Computed values

When hexagonal CuHfTa2S6 (P63/mcm) is calculated with r2SCAN+rVV10, the volume is 17.9 Å³ per atom.

When triclinic BaMo(BO3)2 (P-1) is calculated with r2SCAN+U, the formation energy is -2.69 eV per atom.

We ran r²SCAN on orthorhombic TmMg5Tl3 (Amm2) (remark: 4f moments left out) and found that its magnetic moment is 0.00 μB per atom.

When monoclinic LiCr2F6 (C2/c) is calculated with r2SCAN+U, the density is 3.75 g/cm³ and the energy above competing phases is -1 meV/atom.

We ran PBEsol against the same mixture on triclinic Hg2TiI6 (P-1) (compare: mixture) and found that its energy in PBEsol above the mixture of its competing phases is 47 meV per atom.

When Tl3Fe2Cl9 (P-3m1) is calculated with PBE+U, the volume is 26.9 Å³ per atom.

We ran HSE06 on rhombohedral AlCrO3 (R-3) and found that its theoretical band gap is 5.34 eV.

When tetragonal ErTiGe (P4/nmm) is calculated with PBE, the shear modulus is 51 GPa and the Young's modulus is 128 GPa.

We ran r2SCAN+rVV10 on orthorhombic potassium dihydrogen phosphate and found that its magnetic moment is 0.00 μB per atom.

When triclinic RbK3ZnO3 (P1) is calculated with r²SCAN, the formation energy is -1.33 eV per atom.

We ran r²SCAN on cubic Ra2YAuO6 (Fm-3m) and found that its formation energy is -2.25 eV per atom.

We ran r²SCAN on CaCrAs (Pnma) and found that its formation energy is -0.82 eV per atom.

When monoclinic LaLuF6 (C2) is calculated with r²SCAN, the magnetic moment is 0.00 μB per atom.

When UPdAs2 (P4/nmm) is calculated with r²SCAN, the density is 10.60 g/cm³, the energy above competing phases is -20 meV/atom, the cohesive energy is 4.63 eV/atom and the states at Fermi level is 0.43 per eV per atom.

We ran r²SCAN on orthorhombic Ba2Rh2Ir2B (Imm2) and found that its shear modulus is 33 GPa and its Young's modulus is 91 GPa.

When CuCoF6 (P2/c) is calculated with r2SCAN+U, the formation energy is -1.90 eV per atom.

We ran PBE on hexagonal Hf5Os3 (P63/mcm) and found that its formation energy is -0.40 eV per atom.

We ran r²SCAN on cubic KCrTe2 (Fd-3m) and found that its volume is 29.2 Å³ per atom.

We ran r2SCAN+rVV10 on KCrSe (P4/nmm) and found that its volume is 24.1 Å³ per atom.

When monoclinic Ag3F2 (C2/m) is calculated with r²SCAN, the formation energy is -0.97 eV per atom.

We ran r²SCAN on cubic FeTeSe (P213) and found that its volume is 22.2 Å³ per atom.

When HgAl2PoTe3 (Cm) is calculated with r2SCAN+rVV10, the density is 6.13 g/cm³, the energy above competing phases is 41 meV/atom and the cohesive energy is 2.96 eV/atom.

We ran r2SCAN+U on orthorhombic LiMnVO4 (Cmcm) and found that its theoretical least direct gap is 2.57 eV.

We ran r2SCAN+rVV10 on tetragonal Sr2GeTcO6 (P4/mcc) and found that its magnetic moment is 0.00 μB per atom.

When Co2B2O5 (P-1) is calculated with r2SCAN+U+rVV10, the density is 4.20 g/cm³ and the energy above competing phases is 29 meV/atom.

We ran r²SCAN on orthorhombic strontium dichromate (Cmme) (NSP calculation) and found that its volume is 16.2 Å³ per atom. In experiments on SrCr2O7 (P42/nmc), the volume is 14.85 Å³/atom (diffraction).

When trigonal Ba3MgSi2O8 (P-3m1) is calculated with HSE06, the theoretical band gap is 6.58 eV.

We ran r²SCAN on tetragonal ThIrPtSi2 (P4/nmm) and found that its shear modulus is 41 GPa and its Young's modulus is 114 GPa.

We ran r2SCAN+rVV10 on tetragonal Cs2PbCrCl6 (I4/m) and found that its formation energy is -1.84 eV per atom.

We ran PBE on goethite (FeO(OH)) (Pnma) and found that its largest atomic moment is 3.40 μB, its magnetisation is 0.00 T and its lead of parallel spins over the best other order is -431 meV per magnetic atom. When FeO(OH) (Pnma) is measured, the ordered moment is 3.8 μB (goethite, for Fe) and the saturation magnetisation is 0.0025 T (α, goethite, 298 K, approximate, weak ferromagnetism of antiferromagnet).

When rock-salt aluminum nitride is calculated with PBE, the density is 4.04 g/cm³, the energy above competing phases is 169 meV/atom and the cohesive energy is 5.56 eV/atom. In the lab, AlN (P63mc) shows a density of 3.23 g/cm³ (298 K) and a cohesive energy of 5.76 eV per atom (heats of formation).

We ran DD-RSH-CAM with spin-orbit coupling on In2BrCl (Amm2) and found that its theoretical excess of the least direct gap over the band gap by DD-RSH-CAM is 0.40 eV.